DFT results

crystal & symmetry & system & method & remark & result & experiment \\
\hline
Sc4Re5Al3 & P-6m2 & - & PBEsol, at 300 K with vibrations & - & V(300 K) from PBEsol including phonons 17.27 Å³ per atom & - \\
CuSCN & P6_3mc & - & DFT-r2SCAN & - & computed bandgap energy 2.2 eV & band gap = 3.6 eV \\
RbSbSiO5 & Pna2_1 & - & DFT-r2SCAN & - & mean atomic volume 14 Å³ per atom & - \\
BiCl & C2/m & - & r²SCAN+rVV10 & - & net spin moment 0.0 μB/atom & - \\
Ba3GeO & Pm-3m & - & HSE06 with spin-orbit coupling & - & HSE06+SOC band gap 0.00 eV; E_inv (HSE06, negative for inverted bands) -0.35 eV; topologically nontrivial band gap calculated with HSE06 0.00 eV & - \\
DyCuIn2Te3 & R3m & - & DFT-r2SCAN & - & mass density 6.49 g/cm³; formation energy with respect to competing phases 130 meV atom⁻¹; density of states at the Fermi energy 0.09 per eV per atom & - \\
Na2PtH5 & P4/mmm & - & isotropic Eliashberg theory in r²SCAN & - & isotropic Migdal–Eliashberg critical temperature 0.0 K & - \\
CdIBr & Pmc2_1 & - & r²SCAN with spin-orbit coupling & - & Rashba parameter at the conduction band minimum (r2SCAN) 0.42 eV Å; fraction of the CBM spin texture along a single axis (r2SCAN) 74 %; r2SCAN overall share of conduction-band-edge spins along a single axis 74 %; r2SCAN VBM valley splitting 0.000 meV & - \\
Mg6Hg4Cd & Ibam & pH: 7 & a Pourbaix diagram (r²SCAN, with tabulated energies of ions and oxides) & - & aqueous decomposition free energy ΔG_pbx at 0 V and pH 7 2.17 eV atom⁻¹; fraction of atoms, not counting oxygen and hydrogen, that pass into solution or the gas phase at pH 7 and a potential of 0 V 64 %; V(O-containing solid products)/V(parent) at pH 7, E = 0 V 0.0 & - \\
HgOs3O9 & P-3m1 & - & DFT-r2SCAN & - & formation energy -0.9 eV atom⁻¹ & - \\
CuPt3O4 & Pm-3n & - & DFT-r2SCAN & the magnetic order is undecided & maximum local magnetic moment 0.11 μ_B; magnetisation μ0M 0.02 T; spin polarization ratio at the Fermi energy (absolute value) 51 %; energy gain of the FM state over the most stable alternative spin configuration 3 meV per magnetic atom & - \\
Ca5Sb3H & P6_3/mcm & nonmagnetic calculation & DFT-HSE06 & - & computed bandgap energy 0.5 eV & - \\